compound & symmetry & system & expt. & functional & remark & result \\
\hline
TiMo3N4 & P2/m & - & - & r²SCAN & - & d$_{min}$(N–first shell) 2.135 Å; maximum first-shell N–neighbour separation r$_{max}$ 2.196 Å \\
Cd2 S1 Se1 & P4/mmm, tetragonal & - & - & revTPSS & - & mean atomic volume 22 Å3/atom \\
D019 MgCd$_3$ & P6$_3$/mmc, hexagonal & - & volume = 21.22 Å³/atom (diffraction) & PBE+D3(BJ) & - & mean atomic volume 20 Å3/atom \\
Heusler TiCo2Sn & Fm-3m & - & - & r²SCAN & doubtful & electronic density of states near the Fermi level (within about 0.2 eV) 0.210 states/eV per atom; spin polarisation near the Fermi level 99.27 % \\
Al10 Mo1 W1 & P312, trigonal & - & - & SevenNet-l3i5 (machine-learned potential) & - & isotropic shear modulus μ (Hill approximation) 34.10 GPa; Hill-averaged Young's modulus 94.05 GPa; C11 169.7 GPa; C12 114.0 GPa; C13 101.2 GPa; C33 194.6 GPa \\
Cd1 S4 Zn3 & Pm, monoclinic & on the lattice of CdZn3Se4 & Cd0.25Zn0.75S (alloy, P63mc): band gap = 3.2 eV (film, optical absorption) & HSE & - & calculated band-gap energy 2.5 eV \\
S1 Sb2 Te2 & - & atomically thin sheet & - & r²SCAN & - & CBM depth below vacuum 4.3 eV \\
F1 Fe2 N1 & P$\bar{4}$m2, tetragonal & at 5 GPa & - & GGA-PBEsol & - & a 2.528 Å; c-axis lattice parameter 5.903 Å; density 6.368 g cm⁻³; average nearest-neighbor distance 1.880 Å; ⟨d⟩ from the Fe site to its 2 NNs 1.813 Å \\
C1 Ta1 & P6$_3$/mmc, hexagonal & - & C1 Ta1 (Fm-3m): volume = 11.04 Å³/atom (diffraction) & MACE-MPA-0 (machine-learned potential) & - & mean atomic volume 13 Å3/atom \\
Ba3Ti2SnO9 & Cmmm & - & - & LAK & - & mean atomic volume 14 Å3/atom \\
S1 Se7 W4 & P3m1, trigonal & +1% biaxial strain in the (0001) plane & - & GFN1-xTB (tight binding) & - & calculated lowest direct bandgap 1.240 eV \\
MnP-type NiGe & - & +1.12% shear strain between [100] and [010] & - & GGA-PBEsol & - & average nearest-neighbor distance 2.324 Å; d$_{min}$(Ni–first shell) 2.324 Å; maximum first-shell Ni–neighbour separation r$_{max}$ 2.769 Å \\
InGaNSb & P3m1 & +3% biaxial strain in the (0001) plane & - & GGA-PBEsol & - & a 3.991 Å; c-axis lattice parameter 6.469 Å; density 5.959 g cm⁻³; average nearest-neighbor distance 2.204 Å; d$_{min}$(Ga–first shell) 1.935 Å; maximum first-shell Ga–neighbour separation r$_{max}$ 1.935 Å \\
MgZnAl4Te8 & F-43m & - & - & GGA-PBE & - & calculated lowest direct bandgap 0.858 eV \\
Al9 Ta1 Ti1 W1 & Fmm2, orthorhombic & - & - & WC & - & electronic density of states near the Fermi level (within about 0.4 eV) 0.261 states/eV per atom \\
Al3 Ga1 N6 Sc2 & Cm, monoclinic & - & - & GGA-PBEsol & - & ⟨d⟩ from the Sc site to its 4 NNs 2.066 Å \\
Ag1 Al1 Co1 & I4mm, tetragonal & +0.8% uniaxial strain along [001] & - & GGA-PBE & - & avg. transverse strain ε$_T$ -0.295 % \\
L10 MnPd & P4/mmm & +4.5% shear strain between [100] and [001] & unstrained MnPd (CuAuI type, P4/mmm): ordered moment = 4.4 μB (for Mn, 298 K, neutron diffraction) & GGA-PBE & - & electronic density of states near the Fermi level (within about 0.4 eV) 0.464 states/eV per atom; largest local magnetic moment (spin contribution) 3.811 μB; strain energy per atom 8.481 meV per atom; shear component of the stress tensor 4.100 GPa \\
Ba1 Br2 F2 Mg1 & Cm, monoclinic & - & - & r²SCAN & - & CBM effective mass 0.91 m0 \\
Al1 In1 Sb2 & R3m, rhombohedral & -1% uniaxial strain along [0001] & - & GGA-PBE & - & avg. transverse strain ε$_T$ 0.221 % \\
Al4 Cu1 W1 & Cmme, orthorhombic & - & - & PET-MAD-S 1.6 (machine-learned potential) & - & isotropic shear modulus μ (Hill approximation) 21.43 GPa; Hill-averaged Young's modulus 60.02 GPa; isotropic Poisson ratio (VRH) 0.400; longitudinal sound velocity v$_l$ (polycrystalline) 4.597 km s⁻¹; speed of sound (shear waves, polycrystal) 1.873 km s⁻¹; Debye characteristic temperature from elastic data 250.0 K \\
Ge5 S1 Se1 Te3 & Cm, monoclinic & +2% uniaxial strain along [010] & - & GGA-PBE & - & maximum first-shell Se–neighbour separation r$_{max}$ 2.718 Å; avg. transverse strain ε$_T$ -0.623 % \\
Ta3Mo5 & Pmmm & +3% biaxial strain in the (010) plane & - & r²SCAN & - & maximum first-shell Ta–neighbour separation r$_{max}$ 3.304 Å; relative change in the (010) interplanar spacing -2.858 % \\
Au6 Fe3 In13 Sr4 & P$\bar{6}$m2, hexagonal & - & - & GGA-PBE & - & largest local magnetic moment (spin contribution) 2.350 μB \\